First-principles data

FeCoGa (P6₃/mmc, No. 194); GGA-PBEsol; lattice constant a: 4.054 Å; lattice constant c: 4.880 Å; density: 8.822 g/cm³; mean distance to the nearest neighbour: 2.374 Å
C₇H₆N₂ (P2₁, No. 4), at 1.5 GPa; HSE06+D3; lattice constant a: 7.189 Å; lattice constant b: 5.544 Å; lattice constant c: 7.470 Å; density: 1.505 g/cm³; mean distance to the nearest neighbour: 1.129 Å; shortest distance from N to its first shell of neighbours: 1.028 Å
Mg3Nb6O11 (P-3m1); HSE06; lattice constant a: 6.023 Å; lattice constant c: 7.441 Å; density: 5.729 g/cm³; mean distance to the nearest neighbour: 2.036 Å; shortest distance from Mg to its first shell of neighbours: 1.973 Å; longest distance from Mg to its first shell of neighbours: 2.080 Å; vs lab value: a = 6.042, c = 7.468 Å (diffraction)
Pd₂AuTl (Fm3̄m, No. 225); r²SCAN; lattice constant a: 6.526 Å; density: 14.68 g/cm³; mean distance to the nearest neighbour: 2.826 Å
NbCoCu4 (F-43m); GGA-PBEsol; lattice constant a: 6.625 Å; density: 9.273 g/cm³; mean distance to the nearest neighbour: 2.470 Å
Ir₃In₄ (R3̄m, No. 166); GGA-PBEsol; lattice constant a: 4.514 Å; lattice constant c: 21.79 Å; density: 13.42 g/cm³; mean distance to the nearest neighbour: 2.717 Å
C4H8N2O4 (C2/m), at 4 GPa; HSE06+D3; lattice constant a: 8.146 Å; lattice constant b: 10.26 Å; density: 1.684 g/cm³; mean distance to the nearest neighbour: 1.121 Å; shortest distance from N to its first shell of neighbours: 1.027 Å; longest distance from N to its first shell of neighbours: 1.030 Å; vs lab value: C4H8N2O4 (C2/m): a = 8.205, b = 10.506, c = 4.146 Å (X-ray diffraction, on the paper's own axes)
LaTaN₂O (Fmmm, No. 69); HSE06; lattice constant a: 7.887 Å; lattice constant b: 8.002 Å; lattice constant c: 8.243 Å; density: 9.292 g/cm³; mean distance to the nearest neighbour: 2.140 Å; shortest distance from Ta to its first shell of neighbours: 2.032 Å
CuIn₃P₂Te₂ (P4̄m2, No. 115); GGA-PBEsol; lattice constant a: 4.262 Å; lattice constant c: 12.09 Å; density: 5.481 g/cm³; mean distance to the nearest neighbour: 2.555 Å
RuCu₃Ga₅ (I4̄m2, No. 119); r²SCAN; lattice constant a: 3.918 Å; lattice constant c: 18.18 Å; density: 7.619 g/cm³; mean distance to the nearest neighbour: 2.420 Å; shortest distance from Ga to its first shell of neighbours: 2.385 Å; longest distance from Ga to its first shell of neighbours: 3.124 Å
Hf₃ZrO₈ (P4̄m2, No. 115); r²SCAN; lattice constant a: 3.571 Å; lattice constant c: 10.37 Å; density: 9.472 g/cm³; mean distance to the nearest neighbour: 2.058 Å
InGa5Al2P2As6 (Fmm2), -1.5% biaxial strain in the (001) plane; r²SCAN; lattice constant a: 7.901 Å; lattice constant b: 7.902 Å; lattice constant c: 22.98 Å; density: 4.764 g/cm³; mean distance to the nearest neighbour: 2.426 Å; shortest distance from Ga to its first shell of neighbours: 2.391 Å
In₅N₂Sb₃ (Imm2, No. 44), at 2 GPa; r²SCAN; lattice constant a: 3.377 Å; lattice constant b: 24.41 Å; lattice constant c: 5.549 Å; density: 7.025 g/cm³; mean distance to the nearest neighbour: 2.465 Å; shortest distance from In to its first shell of neighbours: 2.114 Å
Y₄Zn₃Ga (R3̄m, No. 166), at 1 GPa; r²SCAN; lattice constant a: 5.015 Å; lattice constant c: 24.63 Å; density: 5.773 g/cm³; mean distance to the nearest neighbour: 3.046 Å; shortest distance from Y to its first shell of neighbours: 3.020 Å; longest distance from Y to its first shell of neighbours: 3.138 Å
LaTaO4 (Pbca), +2.4% biaxial strain in the (001) plane; HSE06; lattice constant a: 7.710 Å; lattice constant b: 8.087 Å; lattice constant c: 10.90 Å; density: 7.505 g/cm³; mean distance to the nearest neighbour: 2.020 Å; shortest distance from Ta to its first shell of neighbours: 1.905 Å; vs lab value: LaTaO4 (Pbca): a = 7.464, b = 7.829, c = 11.218 Å (diffraction, on the paper's own axes)
MgCd₃Se₃Te (Pmm2, No. 25), +1% biaxial strain in the (001) plane; r²SCAN; lattice constant a: 4.102 Å; lattice constant b: 5.808 Å; lattice constant c: 8.095 Å; density: 6.252 g/cm³; mean distance to the nearest neighbour: 2.828 Å; shortest distance from Cd to its first shell of neighbours: 2.837 Å
Na₂OsCl₆ (R3̄, No. 148), -1.5% biaxial strain in the (0001) plane; r2SCAN+rVV10 (remark: doubtful); lattice constant a: 6.572 Å
Ag₅Si (Amm2, No. 38); r²SCAN; lattice constant a: 4.684 Å; lattice constant b: 2.864 Å; lattice constant c: 15.13 Å; density: 9.282 g/cm³; mean distance to the nearest neighbour: 2.853 Å; shortest distance from Si to its first shell of neighbours: 2.846 Å
SiSe₂ (I4̄2d, No. 122); rev-vdW-DF2; lattice constant a: 5.743 Å; lattice constant c: 9.297 Å; density: 4.030 g/cm³; mean distance to the nearest neighbour: 2.310 Å; shortest distance from Si to another atom: 2.310 Å; vs lab value: SiSe2 (phase not stated): density = 3.665 g/cm³
In₃GaAs₂Sb₂ (Pmm2, No. 25), +3% biaxial strain in the (001) plane; r²SCAN; lattice constant a: 4.526 Å; lattice constant b: 4.547 Å; lattice constant c: 12.07 Å; density: 5.400 g/cm³; mean distance to the nearest neighbour: 2.697 Å; shortest distance from As to its first shell of neighbours: 2.593 Å
GaSF (P3m1, No. 156); HSE06+D3; lattice constant a: 3.643 Å; lattice constant c: 5.100 Å; density: 3.422 g/cm³; mean distance to the nearest neighbour: 1.937 Å
L12 TiPd₃, -1.2% biaxial strain in the (111) plane; r²SCAN; lattice constant a: 3.872 Å; density: 10.50 g/cm³; mean distance to the nearest neighbour: 2.720 Å; shortest distance from Pd to its first shell of neighbours: 2.720 Å; longest distance from Pd to its first shell of neighbours: 2.757 Å; strain normal to the (111) plane: 0.812 %; vs lab value: unstrained TiPd3 (Pm-3m): a = 3.82 Å (diffraction)
CrTi₂HfN₄ (Cmmm, No. 65), +0.5% uniaxial strain along [010]; GGA-PBEsol; lattice constant a: 5.914 Å; lattice constant b: 8.521 Å; lattice constant c: 3.045 Å; density: 8.272 g/cm³; mean distance to the nearest neighbour: 2.102 Å; shortest distance from Ti to its first shell of neighbours: 2.123 Å
Cr₄Al₁₁ (P1̄, No. 2), at 4 GPa; r²SCAN (remark: doubtful: the cells may differ in a second way, such as a distortion that only some of them made, so their differences needn't come from the stated change); lattice constant a: 4.909 Å; lattice constant b: 5.064 Å; lattice constant c: 8.822 Å; density: 4.028 g/cm³; mean distance to the nearest neighbour: 2.481 Å; shortest distance from Cr to its first shell of neighbours: 2.421 Å